marcasite-type ruthenium diphosphide; optB88-vdW; unit-cell edge length a 5.154 angstrom; b-axis lattice constant 5.943 angstrom; cell length c 2.921 angstrom; vs measured: a = 5.117, b = 5.891, c = 2.871 Å (diffraction, on the paper's own axes)
chalcopyrite copper iron sulfide; hybrid DFT (HSE06); unit-cell edge length a 5.328 angstrom; cell length c 10.511 angstrom; vs measured: a = 5.25 Å (chalcopyrite, 298 K)
α-LFP; r2SCAN+D4; unit-cell edge length a 10.244 angstrom; b-axis lattice constant 5.973 angstrom; cell length c 4.656 angstrom; vs measured: a = 10.322, b = 6.003, c = 4.686 Å (olivine, Pnma setting, powder XRD refinement, on the paper's own axes)
molybdenum tribromide (MoBr3) (Pmmn, no. 59); revPBE (remark: it relaxed far from the starting structure); unit-cell edge length a 6.200 angstrom; b-axis lattice constant 15.351 angstrom; cell length c 8.900 angstrom; vs measured: a = 6.06, b = 11.423, c = 6.595 Å (diffraction, on the paper's own axes)
C49 zirconium disilicide; revPBE+D3; unit-cell edge length a 3.645 angstrom; b-axis lattice constant 14.359 angstrom; cell length c 3.626 angstrom; vs measured: a = 3.698, b = 14.761, c = 3.665 Å (X-ray powder diffraction, on the paper's own axes)
LuNiSi3 (Cmmm); AM05; unit-cell edge length a 3.855 angstrom; b-axis lattice constant 20.705 angstrom; cell length c 3.837 angstrom
AuSe (C2/m); DFT (r2SCAN); unit-cell edge length a 8.725 angstrom; b-axis lattice constant 3.700 angstrom; cell length c 6.378 angstrom; crystallographic angle β 105.00 deg; vs measured: a = 8.355, b = 3.663, c = 6.262 Å (X-ray diffraction, on the paper's own axes)
ytterbium hexaboride (YbB6) (Pm-3m, no. 221); r2SCAN+D4; unit-cell edge length a 4.098 angstrom; vs measured: a = 4.147 Å (cubic, CsCl type)
β-thorium disilicide; DFT (PBEsol); unit-cell edge length a 4.095 angstrom; vs measured: a = 4.136, c = 4.126 Å (AlB2 type, low-temperature form)
BaSn2S5 (Pccn); DFT (r2SCAN); unit-cell edge length a 6.703 angstrom; cell length c 11.562 angstrom; vs measured: a = 6.674, b = 10.607, c = 11.394 Å (293 K, diffraction, on the paper's own axes)
β-pyrochlore RbOs2O6; vdW-DF3-opt2; unit-cell edge length a 10.145 angstrom; vs measured: a = 10.114 Å (β-pyrochlore)
scandium chloride (ScCl3) (R-3, no. 148); DFT (PBEsol); unit-cell edge length a 6.361 angstrom; cell length c 18.898 angstrom; vs measured: a = 6.384, c = 17.78 Å (BiI3 type)
Li2In2SiS6 (Cc); optB86b-vdW; unit-cell edge length a 12.109 angstrom; b-axis lattice constant 6.999 angstrom; cell length c 12.099 angstrom; crystallographic angle β 110.32 deg; vs measured: a = 12.074, b = 7.022, c = 12.08 Å (single crystal, 296 K, single-crystal diffraction, on the paper's own axes)
Bi12GeO20 (I23); vdW-DF2; unit-cell edge length a 10.548 angstrom; vs measured: a = 10.145 Å
antiferroelectric orthorhombic lead hafnate; SCAN; unit-cell edge length a 5.844 angstrom; b-axis lattice constant 11.693 angstrom; cell length c 8.162 angstrom; vs measured: a = 5.856, b = 11.729, c = 8.212 Å (100 K, diffraction, on the paper's own axes)
spinel silicon nitride; r2SCAN0; unit-cell edge length a 7.682 angstrom; vs measured: a = 7.8 Å (γ, powder, X-ray diffraction)